When unstrained Cu2MnSnS4 (I-42m) is measured, the saturation moment per atom is 0.5875 μB (in a saturating field, 1.4 K, vibrating-sample magnetometry). We ran DFT-PBEsol on stannite copper manganese tin sulfide (under uniaxial strain of +0.5% in the [001] direction) and found that its net moment is 0.6 μB/atom.
When double perovskite Ba2MnWO6 (space group Fm-3m) is calculated with DFT-PBEsol (remark: not the ground state), the net moment is 0.5 μB/atom.
We ran DFT-PBEsol on Mn2O6Y (space group P-31m) and found that its net moment is 0.6 μB/atom.
When MnNi4Pd3 (space group Immm) (in the MnPd3Cu4 lattice) is calculated with BEEF-vdW, the net moment is 1.0 μB/atom.